(131) monoclinic Zr$_{6}$C$_{5}$N surface (space group C2/m, #12) / DFT (r2SCAN) (remark: on (131), nearest to C and Zr) / barrier to splitting adsorbed NH3 in r2SCAN: 0.85 eV / barrier to splitting gaseous NH3 in r2SCAN: 0.03 eV / energy of NH3's fragments side by side in r2SCAN: -0.49 eV / transition-state energy for splitting NH3 in r2SCAN: 0.03 eV
trigonal GaAlAs$_{2}$O$_{8}$ (space group P$\bar{3}$1m, #162) / hybrid DFT (HSE06) / theoretical least direct gap: 3.95 eV / theoretical band gap with spin-orbit coupling: 3.95 eV
AcSc15Te16 (space group P-3m1) / DFT (r2SCAN) / volume: 26.6 Å³/atom
URu2Si2 (space group I4/mmm) / DFT (r2SCAN) / density: 9.95 g/cm³ / energy above competing phases: -127 meV/atom / cohesive energy: 6.31 eV/atom / states at Fermi level: 0.49 per eV per atom [lab value: density = 10.1 g/cm³ (body-centred tetragonal)]
monoclinic Sr$_{9}$B$_{8}$O$_{2}$N$_{12}$S$_{5}$ (space group C2, #5) / r²SCAN+rVV10 / magnetic moment: 0.00 μB/atom
triclinic Bi$_{5}$AlTiSi$_{5}$O$_{21}$ (space group P1, #1) / B3LYP / theoretical least direct gap: 4.53 eV / density: 5.88 g/cm³ / energy above competing phases: 78 meV/atom
cubic YNbRu$_{2}$ intermetallic (space group Fm$\bar{3}$m, #225), (210) surface / DFT (r2SCAN) / surface energy: 2.06 J/m2
triclinic ReAl₁₅Ag₁₆Se₂₄S₈ (space group P1, triclinic) / r²SCANh / formation energy: -0.76 eV/atom
hexagonal zinc molybdenum oxide (Zn$_{2}$Mo$_{3}$O$_{8}$) (space group P6$_{3}$mc, #186) / hybrid DFT (HSE06) / theoretical band gap: 2.99 eV [lab value: band gap = 1.55 eV (single crystal, photoelectrochemical photocurrent spectrum)]
Cu3Ru4O12 (space group Im-3) / DFT (r2SCAN) / formation energy: -1.02 eV/atom
hexagonal InGaO3 (space group P63/mmc) / G0W0@r²SCAN (with r²SCAN's spin-orbit coupling added) / theoretical excess of the least direct gap over the band gap by G0W0 with spin-orbit coupling: 0.29 eV
rhombohedral Mg$_{8}$Ag$_{21}$Be$_{3}$ intermetallic (space group R3m, #160), (02$\bar{2}$1) surface / RPBE / adsorption energy of Cl by RPBE: -1.22 eV / adsorption energy of OH by RPBE: -1.48 eV / adsorption energy of Cl less that of OH by RPBE: 0.26 eV